| Crystal | Space group | Case | measured | Theory | Remark | Result |
|---|---|---|---|---|---|---|
| RaSrSi | Pnma, No. 62 | - | - | LAK | - | total magnetic moment per atom 0.00 μ_B/atom |
| LiSiON | Pca21 | - | - | DD-r²SCANH | - | DD-r²SCANH E_g(min. direct) − E_g(fundamental) 0.03 eV |
| ordered Hg0.25Cd0.75S | C2/m, No. 12 | - | - | r²SCAN+rVV10 | - | average volume per atom 23.6 Å³ per atom |
| Ag4PbSI4 | P63mc, No. 186 | - | - | HSE06 with spin-orbit coupling | - | proportion of conduction band edge spin polarization along one axis, HSE06 hybrid functional 50 %; CB-edge spin splitting Δ_c from HSE06 33 meV; bandgap calculated using HSE06 with SOC 1.59 eV; HSE06 spin-splitting energy ΔE at the VBM 0.000 meV; α_R (CBM, HSE06) 0.65 eV Å; HSE06-calculated overall uniaxial share of spin polarisation at the conduction band edge 50 % |
| TaSbAs | C2/m | - | - | PBEsol, quasi-harmonic to first order | - | orientationally averaged linear TEC α at room temperature (GGA-PBEsol) 7.5 10⁻⁶/K; linear thermal expansivity α averaged from 300 K to 1000 K using the PBEsol functional 7.8 10⁻⁶/K; average Grüneisen parameter at room temperature (PBEsol) 1.38 |
| LiMgIn2 | I4/mmm, No. 139 | wavelength: 250, thickness: 10 | - | PBEsol, for the best-conducting or the mean polarisation | - | energy of the lowest-lying plasmon mode for the most conducting or the mean polarization 11.12 eV |
| LiNiH3 | Pm-3m, No. 221 | - | - | GGA-PBEsol | - | lowest principal resistivity ρ_min at room temperature (phonon scattering only) 4.71 μΩ cm; resistivity anisotropy ρ_max/ρ_min 1.00; resistivity due to phonon scattering at 77 K, calculated with Ziman's formula 0.12 μΩ cm; temperature coefficient of resistivity (TCR) due to electron-phonon scattering at room temperature 0.64 % per K; τ_Drude(300 K) 26.5 fs; DFT-PBEsol intraband plasma frequency 6.27 eV |
| YCu3Te3 | R-3, No. 148 | - | YCu3Te3 (trigonal, P-3): density = 6.3 g/cm³ (X-ray) | r²SCAN+rVV10 | - | theoretical density 6.71 g/cm³; E_hull (compound itself excluded from the hull) 45 meV per atom; atomisation energy per atom 4.06 eV/atom |
| Y9C4OI8 | Pmmn, No. 59 | - | - | r²SCAN+rVV10 | - | current spin polarization P (majority minus minority) 0.0 %; RMS Fermi velocity v_F,rms 2.53 10⁵ m/s; smallest principal value of the plasma frequency tensor 0.20 eV; electron mean free path–resistivity product λρ_0 92.8 10⁻¹⁶ Ω m²; product of bulk resistivity and mean free path along the most favourable axis 41.6 10⁻¹⁶ Ω m²; Drude plasma energy (maximum over directions) 1.95 eV |
| InTe2 | P-3m1 | - | - | r²SCAN+rVV10 | - | solar absorptivity of a planar surface 40 %; −Re(ε)/Im(ε) at a wavelength of 532 nm 0.21; R at 532 nm 62 %; daylight transmittance at a film thickness of 10 nm 16 % |
| Sr2Ge | Fm-3m, No. 225 | temperature: 300 | - | Boltzmann equation in PET-MAD, on a structure that the potential relaxed and DFT didn't | - | average phonon thermal conductivity at room temperature from Boltzmann transport with an ML potential 4.43 W m⁻¹ K⁻¹; largest eigenvalue of the κ_l tensor at room temperature (MLIP + BTE) 4.43 W m⁻¹ K⁻¹; lattice contribution to the thermal conductivity at room temperature, minimized over direction (Boltzmann equation, ML interatomic potential) 4.43 W m⁻¹ K⁻¹; κ_ph anisotropy ratio (max/min, 300 K, MLFF + BTE) 1.00; orientation-averaged phonon thermal conductivity at room temperature excluding phonon-isotope scattering (BTE with MLIP force constants) 4.48 W m⁻¹ K⁻¹; average phonon linewidth-to-frequency ratio at room temperature from the Boltzmann transport equation with a machine-learned interatomic potential 2.5 % |
| Mg2AgGa | Fm-3m, No. 225 | - | - | r²SCAN, from the optical spectrum | - | Drude plasma energy ħω_p 7.68 eV |
| W2ReOs4BeB2 | P4/mbm | wavelength: 633, thickness: 10 | - | r²SCAN, from the optical spectrum | - | Drude plasma energy ħω_p 3.86 eV |
| chalcopyrite ZnGeAs2 | - | - | hole mass = 0.4 m_e (chalcopyrite) | r²SCAN+rVV10, averaged at 300 K | - | mean hole effective mass m_h* 0.30 m_0 |
| AlOI | Pca21 | - | - | optB86b-vdW | - | ΔE_f -2.00 eV/atom |
| cubic ZnS | - | - | hole mass = 0.59 m_e (zincblende, 300 K) | r²SCAN | - | largest principal effective mass of holes 0.757 m_0; separation ΔE between the top valence band and the next lower band at the hole band edge 0.00 eV |
| ordered Na0.5Li0.5In | F-43m, No. 216 | - | - | GGA-PBE | - | total magnetic moment per atom 0.00 μ_B/atom |
| H3AsO3 | R3c, No. 161 | - | - | r²SCAN+rVV10 | - | average volume per atom 10.6 Å³ per atom |
| ScRh4Be6 | P-6m2 | - | - | r²SCAN | - | ΔE_f -0.37 eV/atom |
| ordered As2Te1.5S1.5 | P21, No. 4 | - | - | r²SCAN | without LO-TO splitting | highest optical phonon frequency at Γ 369 1/cm |
| Ti2O3 | P-4m2, No. 115 | wavelength: 633, thickness: 10 | - | PBEsol, from the optical spectrum | - | Drude plasma energy ħω_p 2.61 eV |
| Be3Al3C3N | R3m, No. 160 | - | - | r²SCAN | - | ΔE_f -0.47 eV/atom |
| SrIn4 | I4/mmm | - | - | GGA-PBEsol | - | ΔE_f -0.30 eV/atom |
| Ag2YBiS4 | P3m1, No. 156 | - | - | GGA-PBE | - | average volume per atom 24.3 Å³ per atom |
| Li3NiMoO5 | P-1, No. 2 | - | - | r²SCAN | - | theoretical density 4.78 g/cm³; E_hull (compound itself excluded from the hull) 53 meV per atom; atomisation energy per atom 4.93 eV/atom |
| NdGd(BO3)2 | P21/m, No. 11 | - | - | r²SCAN, quasi-harmonic to first order | - | α_V/3 at room temperature (r2SCAN) 12.9 10⁻⁶/K; average linear thermal expansion coefficient from 300 to 1000 K calculated with r2SCAN 14.1 10⁻⁶/K; average Grüneisen parameter at room temperature (r2SCAN) 1.93; isochoric temperature derivative of pressure at room temperature from r2SCAN 4.62 MPa/K |
| Mg2Zn | I4/mmm | - | - | r²SCAN, from the optical spectrum | - | Drude plasma energy ħω_p 8.51 eV |
| Eu2SnCl6 | P-62m, No. 189 | - | - | r²SCAN+rVV10 | - | theoretical density 4.86 g/cm³; atomisation energy per atom 4.07 eV/atom |
| gamma-GaSe | R3m | - | GaSe (phase not stated): formation enthalpy = -161.2 kJ/mol, or -0.8354 eV/atom | vdW-DF-cx | - | ΔE_f -0.55 eV/atom |
| Li2Ti3Bi4 | P63/mcm, No. 193 | - | - | r²SCAN+rVV10 | - | theoretical density 8.30 g/cm³; atomisation energy per atom 3.32 eV/atom; DOS at the Fermi level 0.327 per eV per atom |
| vacancy-ordered double perovskite Cs2TiCl6 | - | - | Cs2TiCl6 (Fm-3m): optical gap = 2.54 eV (film, optical absorption onset) | HSE06 | - | calculated energy band gap 3.57 eV |
| TiAl3C | P4/mmm, No. 123 | - | - | r²SCAN | - | solar absorptivity of a planar surface 25 %; −Re(ε)/Im(ε) at a wavelength of 532 nm 0.90; R at 532 nm 77 %; daylight transmittance at a film thickness of 10 nm 10 %; absolute reflectance anisotropy between polarizations at 532 nm 3 points; ratio of the second-largest to the largest principal plasma energy 1 |